DFT results

As measured, RuAl (Pm-3m) has a volume of 13.39 Å³/atom (diffraction). With DFT-PBE, we obtain for B2 RuAl (space group Pm-3m) a volume of 13.6 Å³ per atom. In the lab, unstrained Pt3Sn (Pm-3m) shows a volume of 16.00 Å³/atom (diffraction). With PET-MAD-S 1.6 (machine-learned potential), we obtain for L12 Pt3Sn (space group Pm-3m) (-1% biaxial strain in the (001) plane) a volume of 16.1 Å³ per atom. In the lab, Pt (Fm-3m) at ambient pressure shows a volume of 15.09 Å³/atom (diffraction). Calculations on Pt (space group Fm-3m) (at 1.5 GPa) with DFT-r2SCAN yield a volume of 15.2 Å³ per atom. When Ag3In (Pm-3m) at ambient pressure is measured, the volume is 17.79 Å³/atom (diffraction). With PET-OMAD-S (machine-learned potential), we obtain for L12 Ag₃In (pressure: 5 GPa) a volume of 16.9 Å³ per atom. Experimentally, Cs2PdC2 (P-3m1) has a volume of 29.02 Å³/atom (diffraction). With DFT-PBE, we obtain for Cs₂PdC₂ (space group P-3m1, no. 164) a volume of 30.3 Å³ per atom. With DFT-PBEsol, we obtain for Ga₃P₂As (space group I-4m2, no. 119) a volume of 20.9 Å³ per atom. With DFT (LDA), we obtain for Sc₂AlN₃ (space group Immm, no. 71) a volume of 10.1 Å³ per atom. Experiment gives unstrained Sb (R-3m) a volume of 30.14 Å³/atom (diffraction). With DFT-PBEsol, we obtain for rhombohedral Sb (space group R-3m, no. 166) ((0001) in-plane biaxial strain of +2%) a volume of 30.4 Å³ per atom. Experimentally, LiZnP (F-43m) has a volume of 16.08 Å³/atom (diffraction). With DFT-PBEsol, we obtain for Nowotny–Juza LiZnP a volume of 15.2 Å³ per atom. With PET-MAD-S 1.6 (machine-learned potential), we obtain for WIr₂Cu (space group P4/mmm, no. 123) a volume of 14.0 Å³ per atom. With PET-MAD-S 1.6 (machine-learned potential), we obtain for HfTiC (space group R3m, no. 160) a volume of 14.7 Å³ per atom. Calculations on YScN₂ (space group P3m1, no. 156) with DFT (LDA) yield a volume of 14.8 Å³ per atom. In experiments on CdTe (F-43m), the volume is 34.01 Å³/atom (diffraction). With SCAN, we obtain for CdTe a volume of 34.5 Å³ per atom. Calculations on NiCuAl (space group P3m1, no. 156) with SevenNet-0 (machine-learned potential) yield a volume of 12.5 Å³ per atom. As measured, ZnTe (F-43m) has a volume of 28.22 Å³/atom (diffraction). Calculations on ZnTe with MS2 yield a volume of 27.8 Å³ per atom. When Zr (P63/mmc) is measured, the volume is 23.28 Å³/atom (diffraction). With DFT-PBE, we obtain for α-Zr (space group P6₃/mmc, no. 194) a volume of 23.4 Å³ per atom. Calculations on ZrTaC2 (space group P4/nmm) with DFT-r2SCAN yield a volume of 12.0 Å³ per atom. Calculations on ordered Sc₀.₅In₀.₅N (space group P-4m2, no. 115) with DFT-PBEsol yield a volume of 14.8 Å³ per atom. Experiment gives unstrained Pd (Fm-3m) a volume of 14.71 Å³/atom (diffraction). Calculations on Pd ((001) in-plane biaxial strain of -3%) with GFN1-xTB (tight binding) yield a volume of 15.7 Å³ per atom. Experimentally, BN (F-43m) has a volume of 5.91 Å³/atom (diffraction). Calculations on BN (space group P-6m2, no. 187) with GFN1-xTB (tight binding) yield a volume of 9.3 Å³ per atom. With DFT-PBEsol, we obtain for CdTl₂Te₄ (space group I-4, no. 82) a volume of 35.0 Å³ per atom. Calculations on Na₂ClF (space group P4/mmm, no. 123) with DFT-PBE yield a volume of 18.7 Å³ per atom. Measurements on Li2PtAl (F-43m) find a volume of 13.47 Å³/atom (diffraction). With DFT (LDA), we obtain for Li₂PtAl (space group F-43m, no. 216) a volume of 13.1 Å³ per atom. Measurements on Al4C3 (R-3m) find a volume of 11.42 Å³/atom (diffraction). With revPBE, we obtain for rhombohedral Al₄C₃ a volume of 11.8 Å³ per atom. Experiment gives SrC2 (I4/mmm) a volume of 19.09 Å³/atom (diffraction). Calculations on tetragonal SrC₂ with PET-OMAD-S (machine-learned potential) yield a volume of 18.4 Å³ per atom. Measurements on CaCN2 (R-3m) find a volume of 14.54 Å³/atom (diffraction). With DFT-r2SCAN, we obtain for CaCN₂ (space group R-3m, no. 166) a volume of 14.5 Å³ per atom. Experimentally, Ga (Cmce) has a volume of 19.59 Å³/atom (diffraction). Calculations on Ga-I with DFT-r2SCAN yield a volume of 19.2 Å³ per atom. Calculations on ordered Ge₀.₂₅Si₀.₇₅ (space group P3m1, no. 156) (under uniaxial strain of -1% in the [0001] direction) with DFT-r2SCAN yield a volume of 20.5 Å³ per atom. Experiment gives unstrained NaNCO (R3m) a volume of 13.93 Å³/atom (diffraction). Calculations on NaNCO (space group R3m, no. 160) ((11-20) in-plane biaxial strain of +2%) with vdW-DF yield a volume of 15.2 Å³ per atom. Experimentally, unstrained FeSe2 (Pnnm) has a volume of 16.61 Å³/atom (diffraction). Calculations on marcasite-type FeSe₂ (space group Pnnm, no. 58) (under uniaxial strain of +2% in the [001] direction) with DFT (LDA) yield a volume of 15.7 Å³ per atom. When SiO2 (P41212) is measured, the volume is 14.27 Å³/atom (diffraction). With non-SCC DFTB (tight binding), we obtain for α-cristobalite SiO₂ (space group P4₁2₁2, no. 92) a volume of 13.5 Å³ per atom. Experimentally, unstrained BaCu2S2 (Pnma) has a volume of 19.51 Å³/atom (diffraction). Calculations on ThCr2Si2-type BaCu₂S₂ ((001) in-plane biaxial strain of -1.5%) with DFT-PBE yield a volume of 19.0 Å³ per atom.